According to PBEsol, hexagonal close-packed Ni (remark: without LO-TO splitting) has an ω$_{max}$(Γ) of 306 cm⁻¹.
At the PBE level, antifluorite Li$_2$Te in Fm-3m, No. 225 (remark: without LO-TO splitting) shows an ω$_{max}$(Γ) of 294 cm⁻¹.
According to PET-OMat-S (machine-learned potential), VNi$_5$Co$_4$ in P4/mmm, No. 123 (remark: without LO-TO splitting) has an ω$_{max}$(Γ) of 242 cm⁻¹.
According to MEAM (force field), TiN (+3% biaxial strain in the (110) plane) (remark: without LO-TO splitting) has an ω$_{max}$(Γ) of 539 cm⁻¹.
According to revPBE, 2H-Ge (-0.5% uniaxial strain along [11-20]) (remark: without LO-TO splitting) has an ω$_{max}$(Γ) of 276 cm⁻¹. In the lab, unstrained Ge (4-layer polytype, P63/mmc) shows a highest zone-centre phonon of 299 cm⁻¹ (powder, Raman).
At the PBE level, hcp Fe in P6$_3$/mmc, No. 194 (remark: doubtful; without LO-TO splitting) shows an ω$_{max}$(Γ) of 323 cm⁻¹.
According to CHGNet 0.3.0 (machine-learned potential), CoNiSi$_4$ in P4/mmm, No. 123 (at 1.5 GPa) (remark: without LO-TO splitting) has an ω$_{max}$(Γ) of 290 cm⁻¹.
According to LDA, PbZnTe$_2$ in P-4m2, No. 115 (on the lattice of CdZnTe2) (remark: without LO-TO splitting) has an ω$_{max}$(Γ) of 227 cm⁻¹.
According to PBEsol, Hf$_3$SnO$_8$ in P-4m2, No. 115 (remark: without LO-TO splitting) has an ω$_{max}$(Γ) of 682 cm⁻¹.
According to LDA, NiSi2 in Fm-3m (remark: without LO-TO splitting) has an ω$_{max}$(Γ) of 334 cm⁻¹.
At the PBEsol level, Sn$_3$Al in P4/mmm, No. 123 (remark: without LO-TO splitting) shows an ω$_{max}$(Γ) of 186 cm⁻¹.
At the MACE-MPA-0 (machine-learned potential) level, Ag5CoSn2 in Pmm2 (remark: without LO-TO splitting) shows an ω$_{max}$(Γ) of 156 cm⁻¹.
At the PET-OMat-S (machine-learned potential) level, CuAu-ordered InGaSb2 in P-4m2 (+1.6% uniaxial strain along [100]) (remark: without LO-TO splitting) shows an ω$_{max}$(Γ) of 188 cm⁻¹.
At the PET-OMat-S (machine-learned potential) level, Ag$_2$NiSn in Fm-3m, No. 225 (remark: without LO-TO splitting) shows an ω$_{max}$(Γ) of 151 cm⁻¹.
According to LDA, SrSn2O3 in P4/nmm (remark: without LO-TO splitting) has an ω$_{max}$(Γ) of 485 cm⁻¹.
According to LDA, TlGaTe$_2$ in I4/mcm, No. 140 (remark: without LO-TO splitting) has an ω$_{max}$(Γ) of 226 cm⁻¹.